Crystal, Space group, System, Functional, Result, experiment
Fe2TaGe, Fm-3m, -, DFT-r2SCAN, density 11.64 g/cm³; energy above competing phases 108 meV/atom; cohesive energy 5.40 eV/atom; states at Fermi level 0.26 per eV per atom, -
Li5W3O11(OH), P-1, -, DFT-r2SCAN, energy of formation -2.28 eV per atom, -
OsPt3Si2, P-4m2, (112) face, DFT-r2SCAN, work function 5.12 eV, -
Li3Ag9Te2, P-3, -, DFT-r2SCAN, net moment 0.00 μB per atom, -
Ba2ZnGa2N4, P21/c, -, DFT-r2SCAN, shear modulus 46 GPa; Young's modulus 116 GPa, -
Ni6Cu3Ga2Si, Immm, (123) face, DFT-r2SCAN, adsorption energy of C by r2SCAN 2.42 eV; adsorption energy of CH3 by r2SCAN 0.34 eV; adsorption energy of C less that of CH3 by r2SCAN 2.07 eV, -
Cs12Ag5BiAuTa5Te20Se4, C2, "point defect V_Ag⁰, in the silver-rich limit", DFT-r2SCAN, defect formation energy 1.34 eV, -
In2SnN2, P63/mmc, -, DFT-r2SCAN, net moment 0.00 μB per atom, -
HgCd3TeS3, Cm, -, r2SCAN+rVV10, bulk modulus 56 GPa, -
SbAsTe3, P31c, -, r2SCAN+rVV10, net moment 0.00 μB per atom, -
tetragonal beta-bismuth(III) oxide, -, -, DFT-r2SCAN, density 8.91 g/cm³; energy above competing phases 8 meV/atom; cohesive energy 3.89 eV/atom, "density 9.14 g/cm³ (β, tetragonal); Bi2O3 (monoclinic, P21/c): cohesive energy 3.573 eV per atom (0 K)"
RhCu3Be4, P4/mmm, -, DFT-r2SCAN, density 6.94 g/cm³; energy above competing phases 23 meV/atom; cohesive energy 4.30 eV/atom; states at Fermi level 0.26 per eV per atom, -
Sr3Ge2As4, C2/c, "point defect V_Sr⁰, in the strontium-rich limit", DFT-r2SCAN, defect formation energy 4.74 eV, -
Y4Ga2O9, C2/m, -, DFT-HSE06, calculated least direct gap 4.81 eV; density 5.73 g/cm³; energy above competing phases 93 meV/atom, -
InGa2As3, Cmc21, -, r2SCAN+rVV10, calculated band gap 0.71 eV, -
Zn2In2GaAs3Te2, P1, -, r2SCAN+rVV10, energy of formation -0.41 eV per atom, -
KPt3Ga4, P4/mmm, -, DFT-r2SCAN, bulk modulus 98 GPa, -
La3Co4Si2B2I, I-4m2, -, DFT-r2SCAN, net moment 0.00 μB per atom, -
Y3Ge5, Fdd2, -, DFT-r2SCAN, calculated band gap 0.00 eV, -
ZrGa2, I41/amd, (001) face, DFT-r2SCAN, work function 3.90 eV, -
NiIrAlGe2, P4mm, -, DFT-r2SCAN, energy of formation -0.31 eV per atom, -
KSrSiTe3, P21/c, (100) face, DFT-r2SCAN, surface energy 0.12 J/m², -
CaTa2O6 (calcium metatantalate), Pnma, -, DFT-r2SCAN, volume 12.4 Å³ per atom, volume 12.41 Å³/atom (diffraction)
Sr3(BO3)2 (strontium orthoborate), R-3c, -, "an estimate of Ce³⁺'s light (r2SCAN+U ΔSCF and a learned potential's force constants, scaled to measurement)", estimated energy of Ce³⁺'s 5d-4f emission 3.13 eV, -